Simulation summary

Ba15Ca8Mo8O48 (F-43m)
functional: r2SCAN
cell volume per atom: 15 Å³/atom

MoSeCl (P-1)
functional: r²SCAN+rVV10
cell volume per atom: 21 Å³/atom

Ru8B3 (P63/mmc)
functional: r2SCAN
cell volume per atom: 12 Å³/atom

VHfO3 (R-3)
functional: HSE06
cell volume per atom: 12 Å³/atom

Ta3Hf2Sr3NaN10 (P1)
functional: r2SCAN
cell volume per atom: 14 Å³/atom

RuSi (Cmcm)
functional: r²SCAN+rVV10
cell volume per atom: 13 Å³/atom

MgB4 (Pnma)
functional: r²SCAN+rVV10
cell volume per atom: 9 Å³/atom
observed: volume = 9.04 Å³/atom (diffraction)

Ta55Sb8Se10 (C2)
functional: r2SCAN
cell volume per atom: 20 Å³/atom

InClF2 (Imma)
functional: r²SCAN+rVV10
cell volume per atom: 17 Å³/atom

In3TlK2O6 (C2/m)
functional: r2SCAN
cell volume per atom: 15 Å³/atom

Al2Pt3Pd2 (Ibam)
functional: r2SCAN
cell volume per atom: 15 Å³/atom

Ti2SrBa2O7 (I4mm)
functional: r2SCAN
cell volume per atom: 14 Å³/atom